formula  symmetry  system  method  remark  result  lab value
monoclinic Sn<sub>3</sub>Ge<sub>2</sub>Si<sub>7</sub>  Cm  -  r²SCAN  -  a-axis lattice constant 13.42 Å; b-axis length 4.051 Å; lattice parameter c 11.56 Å; ∠(a, c) of the conventional cell 115.0 degrees  -
Pt2AuZn3  P4/mmm  (110) surface, 6.0 Å film  r²SCAN  -  nearest-neighbor distance averaged over all atoms 2.636 Å; slab thickness between the outermost nuclei 4.275 Å; shortest interatomic distance 2.561 Å  -
cubic Ag<sub>3</sub>NbS<sub>4</sub>  P-43m  substitutional Zn impurity at the Ag site, 1/12 substitution  PET-OMat-S (machine-learned potential)  -  substitution energy -0.44 eV  -
AgS2  Pa-3  (001) surface, 15.3 Å film  vdW-DF-cx  -  DOS within ~0.2 eV of E<sub>F</sub> 0.486 states/eV per atom  -
ZrBi  P4/nmm  (001) surface, 12.6 Å film  SG4  -  work function φ 4.35 eV  -
orthorhombic Sr<sub>2</sub>ZnO<sub>3</sub>  Pnma  substitutional P impurity at the O site (site 1 of 3), 1/24 substitution  r2SCAN+D4  -  total spin magnetic moment of the cell 1 μ_B; largest local magnetic moment (spin contribution) 0.384 μ_B  -
orthorhombic HfTi<sub>5</sub>Ga<sub>6</sub>(001) surface  Immm  d<sub>slab</sub> = 11.9 Å  HSE  doubtful: it includes the strain energy of another functional's geometry  surface formation energy 1.73 J m⁻²  -
monoclinic ordered Ga<sub>0.5</sub>Al<sub>0.5</sub>P<sub>0.875</sub>As<sub>0.125</sub>  Cm  substitutional Si impurity at the P site (site 6 of 7), 1/21 substitution  HSE  doubtful: the cell isn't fully relaxed  substitution energy 2.93 eV  -
rhombohedral Ti<sub>6</sub>V<sub>7</sub>  R-3m  neutral Ti vacancy (15-fold site), 52 atoms/cell  r2SCAN+D3(BJ)  -  DOS within ~0.4 eV of E<sub>F</sub> 1.617 states/eV per atom  -
tetragonal TiMnRh<sub>2</sub>  P4/mmm  substitutional Ni impurity at the Mn site, 1/8 substitution  GGA-PBEsol  -  DOS within ~0.4 eV of E<sub>F</sub> 0.651 states/eV per atom; spin polarisation near the Fermi level 9.09 %; total spin magnetic moment of the cell 33.94 μ_B; largest local magnetic moment (spin contribution) 3.821 μ_B  -
TaMnNi14  P4/mmm  neutral Ni vacancy (site 2 of 5), 32-atom cell, from the pure elements  GGA-PBEsol  -  E<sub>f</sub> 1.29 eV  -
monoclinic In<sub>4</sub>Ga<sub>3</sub>P<sub>6</sub>As  Cm  neutral Ga-on-In antisite (site 4 of 4), supercell size: 42 atoms, reference: pure elements  PET-OMat-S (machine-learned potential)  -  E<sub>f</sub> -0.41 eV  -
tetragonal YScZr<sub>6</sub>Cu<sub>4</sub>  I4mm  -  HSE  -  atomic volume 20.1 Å³/atom  -
FeSi  Pm-3m  (110) surface, 9.7 Å film  r2SCAN+rVV10  -  DOS within ~0.2 eV of E<sub>F</sub> 0.362 states/eV per atom  -
tetragonal BaV<sub>2</sub>P<sub>2</sub>  I4/mmm  substitutional Mo impurity at the vanadium site, 1/10 substitution  r²SCAN  -  a-axis lattice constant 3.812 Å; lattice parameter c 13.66 Å; mean distance between the dopant and its 8 nearest neighbours 2.572 Å; relative change in mean atomic volume 0.471 %  -
monoclinic In<sub>2</sub>O<sub>3</sub>  C2/m  -  LDA (VWN)  -  calculated band gap E<sub>g</sub> 0.83 eV  In2O3 (Ia-3): optical gap = 3.7 eV (roughly, the onset of strong absorption, above a weak onset, at an unstated temperature)
monoclinic ZrSnO<sub>4</sub>(010) surface  C2/c  d<sub>slab</sub> = 10.6 Å  HSE  -  calculated band gap E<sub>g</sub> 4.87 eV  -
Ba2ZnAl2  Immm  (010) surface, 10.3 Å film  GGA-PBEsol  -  work function φ 3.34 eV  -
orthorhombic CaLaNiCu(110) surface  Amm2  d<sub>slab</sub> = 8.5 Å  r²SCAN  -  work function φ 2.96 eV  -
orthorhombic Mn(001) surface  Cmcm  d<sub>slab</sub> = 13.1 Å  GGA-PBEsol  doubtful  surface formation energy 3.46 J m⁻²  -
hexagonal Zr<sub>3</sub>RhPd<sub>2</sub>Al<sub>3</sub>(10-10) surface  P-62m  d<sub>slab</sub> = 6.2 Å  HSE  -  calculated band gap E<sub>g</sub> 0.00 eV  -
Cu2Sb-type MnAlGe  P4/nmm  substitutional Sn impurity at the Ge site, x_Sn = 25%  GGA-PBEsol  -  DOS within ~0.4 eV of E<sub>F</sub> 0.550 states/eV per atom; spin polarisation near the Fermi level -39.80 %; total spin magnetic moment of the cell 6.633 μ_B; largest local magnetic moment (spin contribution) 1.723 μ_B  -
L21 Co<sub>2</sub>FeSi  -  -  PBEsol+SOC  -  DOS within ~0.4 eV of E<sub>F</sub> 1.126 states/eV per atom; largest local magnetic moment (spin contribution) 2.697 μ_B; maximum absolute m<sub>orb</sub> over all atomic sites 0.067 μ_B  ordered moment = 2.6 μB (L2_1 full Heusler, for Fe, 300 K, XMCD at L2)
orthorhombic Ta<sub>7</sub>Mo  Pmmm  -  HISS  -  DOS within ~0.4 eV of E<sub>F</sub> 0.871 states/eV per atom  -